We ran MACE-MPA-0 (machine-learned potential) on WRu2Ta3 (space group P4/mmm, no. 123) and found that its bulk modulus K is 251 GPa.

When zinc-blende boron phosphide (at 20 GPa) is calculated with DFT-PBEsol, the bulk modulus K is 240 GPa. Experiment gives BP (F-43m) at ambient pressure a bulk modulus of 172 GPa.

When nickeline (nickel arsenide) (space group P6_3/mmc, no. 194) (+1% biaxial strain in the (0001) plane) is calculated with DFT-PBEsol, the electrical resistivity at 300 K is 18.1 μΩ·cm. In experiments on unstrained NiAs (niccolite, P63/mmc), the resistivity is 200 μΩ cm (natural mineral sample).

When PtRb2C2 (space group P-3m1, no. 164) (on the lattice of Cs2PtC2) is calculated with mBJ, the calculated band-gap energy is 1.46 eV.